Computed values

MgRh₆P₄ (magnesium rhodium phosphide) [P-6m2] by DFT (r2SCAN) → atomic volume 13.7 Å3/atom [experiment: volume 13.69 Å³/atom (diffraction)]
intermetallic MnFeAl₂ [P4/mmm] by DFT (r2SCAN) → TD-DFT reflectivity R at λ = 58.4 nm 7.1 %, TD-DFT reflectivity R at λ = 30.4 nm 0.21 %, 1/α at 58.4 nm (TDDFT) 19.7 nm, 1/α at 30.4 nm (TDDFT) 46.2 nm
Ta3NbC [C2/m] by DFT (r2SCAN) → modulus of elasticity in shear 83 GPa, Young's modulus E 221 GPa
BaPr₃Ni₂O₈ (barium praseodymium nickel oxide) [Amm2] by r2SCAN+U, with PBEsol+U's ε∞ → highest Γ-point phonon frequency including LO–TO splitting 682 cm-1
Ni₂AgSi₄ (nickel silver silicide) [R-3m] by DFT (r2SCAN) → λ⟨ω²⟩ (r2SCAN, with any SOC correction) 214 meV², logarithmic average phonon frequency ω_log in r2SCAN, including any spin-orbit correction 18.1 meV
Pt₂Sc₂O₇ (platinum scandium oxide) [Fd-3m] by DFT (r2SCAN) → crystallographic density Dx 8.20 g/cm³, energy relative to competing phases -57 meV/atom, crystal binding energy relative to isolated atoms 5.70 eV/atom
CuHg2AlS4 [I-4] by a photodiode's simulation (drift-diffusion, with HSE06's gap and carriers and r2SCAN's spectrum) (remark: for evenly absorbed light, since the calculation absorbs none) → photodetector bandwidth 4.26 GHz, photodiode saturation current density 1632.1 A/cm²
tolovkite (IrSbS) by hybrid DFT (HSE06) → Nv*K* (electrons, HSE06) 4.6, HSE06 electron effective mass along the lightest direction 1.41 m0, maximum eigenvalue of the electron effective mass tensor at the HSE06 level 1.41 m0, min[E_CB2(k) − E_CB1(k)] for k near the CBM (HSE06) 0.04 eV, assured n-type complexity factor calculated with the HSE06 hybrid functional 0.2, assured DOS mass md* for electrons from HSE06 2.23 m0
Fe₄Ge (iron germanide) [I4/m] by DFT (r2SCAN) → magnetization M 2.06 Bohr magnetons per atom
SrFeN₂ (strontium iron nitride) [P-1] by hybrid DFT (HSE06) (remark: without scattering by spins) → lattice thermal conductivity κa at 300 K (Boltzmann transport, HSE06 hybrid functional) 2.43 W/(m K), lattice thermal conductivity along the b axis at 300 K from the Boltzmann transport equation with HSE06 2.75 W/(m K), HSE06 lattice thermal conductivity κ_lat in the c direction at 300 K from the phonon Boltzmann equation 3.13 W/(m K), κL,avg (300 K, isotopically pure, BTE, HSE06) 2.72 W/(m K), highest principal lattice thermal conductivity at 300 K from the Peierls–Boltzmann equation with the HSE06 hybrid functional 3.20 W/(m K)
intermetallic YGa₂ [P6/mmm] by DFT-PBEsol → E_f -0.72 eV/atom [experiment: formation enthalpy -204 kJ/mol (give or take 0.024, by direct synthesis calorimetry)]
KTl(CN)₄ [I4₁/a] by r2SCAN+rVV10 → crystallographic density Dx 2.94 g/cm³, energy relative to competing phases 516 meV/atom, crystal binding energy relative to isolated atoms 4.99 eV/atom
Nb₂InC MAX phase by DFT (r2SCAN) → logarithmic average phonon frequency ω_log in r2SCAN 23.7 meV, clean-limit London penetration depth (r2SCAN) 55 nm, ξ_clean (r²SCAN) 1512 nm, λep⟨(ħω)²⟩ with the r²SCAN functional 431 meV²
intermetallic Y₂Pd₅Au₅ [C2/m] by DFT (r2SCAN) → room-temperature resistivity 12.2 μΩ cm
SrNdAlO4 [I4mm], (110) surface by r2SCAN+rVV10 (remark: 4f levels left out) → ionisation energy 5.83 eV
Sc2Mg3 [I4/mmm] by r2SCAN+rVV10 → atomic volume 23.0 Å3/atom
Y₇In₃N₂ (yttrium indium nitride) [I4/mmm] by r2SCAN, harmonic → min. optical phonon freq. at Γ (DFT-r2SCAN, neg. if imag.) 56 cm-1, highest Γ-point phonon frequency without LO-TO splitting (r2SCAN) 404 cm-1, lowest cell-doubling phonon frequency (r2SCAN, negative if imaginary) 24 cm-1, r2SCAN most negative phonon frequency (0 if no imaginary modes) 0 cm-1, upper limit of the r2SCAN phonon spectrum 484 cm-1, mean phonon wavenumber at the r²SCAN level 173 cm-1
Ga₂SiS [I-42d] by HSE06 with spin-orbit coupling where it matters, over all directions → average electron effective mass 0.53 m0
Sc₃Ni₄Ge₄ (scandium nickel germanide) [Immm] by DFT (r2SCAN) → ρ(300 K) for 8 nm × 8 nm wire (r2SCAN, SOC-corrected where applicable) 46.0 μΩ cm, Drude momentum relaxation time of electrons at 300 K in r2SCAN, with any spin-orbit coupling correction included 15.3 fs, electrical resistivity due to phonon scattering at 77 K in the Ziman approximation, using r2SCAN with any correction for spin-orbit interaction 6.14 μΩ cm, plasma frequency ωp (r²SCAN, with any spin-orbit correction) 2.67 eV, temperature coefficient of the phonon-limited resistivity at 300 K (r2SCAN, with any spin-orbit correction) 0.370 % per K, resistivity along the most resistive direction divided by that along the least resistive (r²SCAN, any spin-orbit correction included) 2.60
Mn₃CoSi₄ (manganese cobalt silicide) [R3], j: 1.6, double counting: fixed, bands: r2scan, kelvin: 600 by r2SCAN+DMFT at 600 K with J = 1.6 eV and a fixed double counting, paramagnetic, with an assumed rate for phonons → DMFT thermopower in the paramagnetic state at 600 K 4 uV/K
orthorhombic BaSi₂ by full matrix elements in PBEsol, on HSE06's bands → full-matrix-element electron mobility 50 cm2/V·s
Mg₃AlSbO₇ [I4mm] by HSE06 with spin-orbit coupling → Eg^dir − Eg (HSE06+SOC) 0.45 eV
Ag₂In₂SiSe₆ [Cc] by r2SCAN+rVV10 → crystallographic density Dx 5.58 g/cm³, energy relative to competing phases -19 meV/atom, crystal binding energy relative to isolated atoms 3.49 eV/atom [experiment: density 5.5941 g/cm³ (monoclinic, calculated from X-ray cell)]
La₇Nb₃W₄O₃₀ (lanthanum niobium tungsten oxide) [R3] by hybrid DFT (HSE06) → calculated direct band gap 4.95 eV, crystallographic density Dx 7.04 g/cm³, energy relative to competing phases 10 meV/atom